- orthorhombic intermetallic Ti₃MoAlCo (Amm2): r²SCAN ΔE_f -0.32 eV per atom
- tetragonal Sc₂OS₂ (P4/nmm): rVV10 density of states N(E) averaged over approximately E_F ± 0.2 eV 0.180 states/eV per atom, Hill-averaged shear modulus G_H 29.11 GPa, Hill Young's modulus E_H 78.74 GPa, elastic constant C11 176.1 GPa, elastic constant C12 62.54 GPa, elastic constant C13 47.31 GPa
- tetragonal strontium rhodium iridium germanide SrRhIrGe₂ (I4̄m2), ε_biax = +0.5% in the (110) plane: r²SCAN a-axis lattice constant 4.203 Å, unit-cell edge length c 10.90 Å, ρ 9.108 g/cc, avg. NN distance r_NN 2.625 Å, shortest Sr–neighbor distance in the first coordination shell 3.298 Å, d_max from Sr to its first coordination shell 3.441 Å
- β-HgS (F-43m): rev-vdW-DF2 volume 26.4 Å³ per atom; vs observed: volume = 25.05 Å³/atom (diffraction)
- rhombohedral intermetallic LiSc₄Ru₂ (R3̄m): HISS (remark: without LO-TO splitting) highest optical phonon frequency at Γ 423 1/cm
- Ba3SrNi2As2O12 (P-4m2): HSE06 theoretical bandgap energy 0.00 eV
- tetragonal intermetallic Ta₃W₄ (I4/mmm): PET-OMat-S (machine-learned potential) minimum optical phonon frequency ω_min at the Γ point (imaginary modes negative) 63.32 1/cm
- bcc Sb, under 2 GPa: PBEsol density of states N(E) averaged over approximately E_F ± 0.2 eV 0.588 states/eV per atom, mean Fermi velocity ⟨v_F⟩ 14.90 10⁵ m/s
- tetragonal AgAlSiTe₄ (I4̄), uniaxially strained by +1.6% along [001]: SCAN+rVV10 theoretical bandgap energy 1.33 eV
- rhombohedral calcium silver germanide Ca₄Ag₃Ge (R3̄m), uniaxially strained by +1.6% along [112̄0]: r²SCAN unit-cell edge length c 25.57 Å, ρ 4.655 g/cc, avg. NN distance r_NN 3.118 Å, shortest Ge–neighbor distance in the first coordination shell 3.119 Å, d_max from Ge to its first coordination shell 3.170 Å, average lateral strain -0.392 %
- monoclinic silver barium iron nitride AgBa₂Fe₂N₃ (Cc): HSE06 average Ag-site bond length (2 nearest neighbors) 2.153 Å
- rocksalt ZnPo: LDA (remark: without LO-TO splitting) highest optical phonon frequency at Γ 105 1/cm
- orthorhombic intermetallic Ta₄CoCu₃Al₄ (Amm2), under 5 GPa: PBEsol density of states N(E) averaged over approximately E_F ± 0.4 eV 0.722 states/eV per atom
- ScCoC2 (P4/nmm): HSE06 theoretical bandgap energy 0.00 eV
- cubic intermetallic CoCu (Pm3̄m), under 10 GPa: r²SCAN magnetic moment 0.85 Bohr magnetons per atom
- trigonal ScGe₂SbTe₅ (P3m1): HSE06 theoretical minimum direct energy gap 0.663 eV
- tetragonal intermetallic Mg₃HgAu₂ (P4/mmm): LAK theoretical bandgap energy 0.00 eV
- tetragonal intermetallic UIrGa₅ (P4/mmm), uniaxially strained by +1.5% along [100]: HSE06 density of states N(E) averaged over approximately E_F ± 0.2 eV 0.454 states/eV per atom, energy relative to the unstrained structure -1.008 meV per atom, σ_uniaxial (tensile > 0) 1.511 GPa
- cubic rubidium rhenium fluoride RbReF₆ (Fm3̄m): r²SCAN spin polarization ratio near the Fermi energy 100 %, maximum spin magnetic moment on a single atom 1.686 μ_B
- rhombohedral rubidium tin oxide Rb₂Sn₂O₃ (R3̄m), applied [11̄00]–[0001] shear of +1.2%: PBEsol theoretical minimum direct energy gap 0.943 eV
- SnO (Pmn21), -1.5% biaxial strain in the (100) plane, other dimensions held: r²SCAN+D3(BJ) avg. NN distance r_NN 2.120 Å, shortest O–neighbor distance in the first coordination shell 2.120 Å, d_max from O to its first coordination shell 2.132 Å
- trigonal cesium cadmium cobalt hydride CsCdCoH₆ (P312), under 3 GPa: HSE06 volume 12.8 Å³ per atom
- rhombohedral scandium aluminum telluride Sc₃AlTe₆ (R3̄): HSEsol theoretical minimum direct energy gap 1.505 eV
- tetragonal intermetallic V₇Cu (I4/mmm): MACE-MPA-0 (machine-learned potential) (remark: without LO-TO splitting) highest optical phonon frequency at Γ 233 1/cm